Formula & Symmetry & System & Method & Remark & Result & lab value \\
\hline
Ta$_{5}$V$_{4}$ & I4/mmm, no. 139 & - & DFT-PBEsol & - & formation energy per atom 0.04 eV atom⁻¹ & - \\
Fe$_{2}$Sr$_{3}$O$_{4}$F$_{2}$ & I4/mmm, no. 139 & - & DFT-PBEsol & - & elastic constant C$_{13}$ 60.72 GPa; elastic constant C$_{33}$ 157.0 GPa; elastic constant C$_{44}$ 21.13 GPa; largest on-site spin moment 2.462 μ_B; Hill-averaged Poisson ratio 0.304; v$_{L}$ (polycrystal) 5.270 km/s & - \\
Rb2K2AuBr2Cl & P2/m & +2.4% biaxial strain in the (001) plane & hybrid DFT (HSE06) & - & atomic volume 40.2 Å³/atom & - \\
orthorhombic-I ZrO$_{2}$ & - & (001) in-plane biaxial strain of +0.8% & rigid-ion Morse (force field) & - & E$_{strain}$ 2.322 meV/atom; mean in-plane stress σ$_{∥}$ (positive = tensile) 4.075 GPa & - \\
Mg2PbGeO4 & Cm & - & DFT (r2SCAN) & - & average distance from the Pb site to its 5 nearest neighbors 2.355 Å & - \\
Cu$_{4}$MgP$_{2}$ & R$\bar{3}$m, no. 166 & uniaxial [11$\bar{2}$0] strain of -2% & DFT (r2SCAN) & - & computed E$_{gap}$ 0.00 eV & - \\
NiCo$_{2}$Mn & I$\bar{4}$m2, no. 119 & with the lattice vectors of WCo$_{2}$Ni & DFT-PBEsol & - & net magnetic moment μ 1.54 μ_B/atom & - \\
InSeS & P2$_{1}$/c, no. 14 & - & PET-MAD-S 1.6 (machine-learned potential) & without LO-TO splitting & highest-frequency Γ mode without LO–TO splitting 342 cm^-1 & - \\
GeSn8C & R3m & - & GFN1-xTB (tight binding) & - & atomic volume 28.1 Å³/atom & - \\
Cu$_{2}$BaSe$_{2}$ & Pnma, no. 62 & - & DFT (r2SCAN) & - & electron effective mass m* 0.21 m0 & - \\
SnGa$_{4}$Zn$_{3}$Sr$_{2}$ & P$\bar{4}$m2, no. 115 & - & DFT (r2SCAN) & - & formation energy per atom -0.40 eV atom⁻¹ & - \\
Al$_{2}$GaSe$_{3}$ & C2/m, no. 12 & - & rev-vdW-DF2 & - & atomic volume 25.1 Å³/atom & - \\
AgEuTeF & P4/nmm, no. 129 & - & hybrid DFT (HSE06) & - & largest on-site spin moment 6.722 μ_B & - \\
NaRuS2 & P-3m1 & - & DFT-PBEsol & - & K$_{0}$ 73 GPa & - \\
C$_{16}$H$_{11}$BrO & P1, no. 1 & - & rVV10 & - & computed lowest direct band-gap energy E$_{dir}$ 2.093 eV & - \\
TaV5Rh2 & P-4m2 & -2% biaxial strain in the (001) plane & hybrid DFT (HSE06) & - & computed E$_{gap}$ 0.00 eV & - \\
ordered BaZn$_{3.5}$Cd$_{0.5}$ & P$\bar{4}$m2, no. 115 & - & r2SCAN-L & - & mean density of states in a window of roughly ±0.2 eV centred on E$_{F}$ 0.708 states/eV per atom & - \\
Ba3CoNb2O9 & P-3m1 & +6.75% shear strain between [0001] and [11-20] & DFT (r2SCAN) & - & largest on-site spin moment 2.665 μ_B & unstrained Ba3CoNb2O9 (P-3m1): ordered moment = 1.02 μB (for Co, 0.244 K, neutron powder diffraction) \\
Sc2Hf2CoIrCu2 & P-4m2 & +4.5% biaxial strain in the (100) plane & DFT (r2SCAN) & - & atomic volume 17.1 Å³/atom & - \\
ZnPdPt$_{2}$Mg$_{4}$ & R$\bar{3}$m, no. 166 & - & DFT-PBEsol & - & formation energy per atom -0.63 eV atom⁻¹ & - \\
W$_{3}$Ge$_{4}$ & I4/mmm, no. 139 & - & DFT (r2SCAN) & - & formation energy per atom 0.12 eV atom⁻¹ & - \\
Ga$_{2}$Si$_{2}$O$_{7}$ & C2/m, no. 12 & uniaxial [001] strain of -2.4% & DFT-PBEsol & - & hole eff. mass (directional harmonic avg.) 1.510 m0; E$_{strain}$ 4.825 meV/atom; σ (uniaxial, tension positive) -5.755 GPa & - \\
ULi$_{6}$O$_{6}$ & R$\bar{3}$m, no. 166 & uniaxial [1$\bar{1}$00] strain of +2% & DFT-PBEsol & without LO-TO splitting & highest-frequency Γ mode without LO–TO splitting 704 cm^-1 & - \\
Ag$_{3}$Co$_{6}$Ru & P3m1, no. 156 & uniaxial [1$\bar{1}$00] strain of +1.2% & hybrid DFT (HSE06) & doubtful & E$_{strain}$ 0.577 meV/atom; σ (uniaxial, tension positive) 1.308 GPa & - \\